Computed values

Formula, Symmetry, System, Method, Remark, Average volume per atom [Å^3/atom], experiment
MnCo₂InN, "P4/mmm, No. 123", under uniaxial strain of +1.6% in the [001] direction, r2SCAN, doubtful, 12, -
In₆S₇, "P2₁/m, No. 11", -, PBEsol, -, 23, volume = 22.86 Å³/atom (diffraction)
V₃Nb₂Al, "P4/mmm, No. 123", -, TM, -, 15, -
Ti4O5, I4/m, +1% uniaxial strain along [001], HSE06, -, 10, -
HfNb6C2N5, Imm2, at 4 GPa, PBEsol, -, 11, -
Ta₂W₃Mo₂, "R3̄m, No. 166", +1% isotropic strain within the (0001) plane, EAM (force field), -, 17, -
CuAu₂Sn₄, "C2/m, No. 12", -, r2SCAN, -, 23, -
Ti₈SnGeN₄O₂, "Imm2, No. 44", -, PBEsol, -, 11, -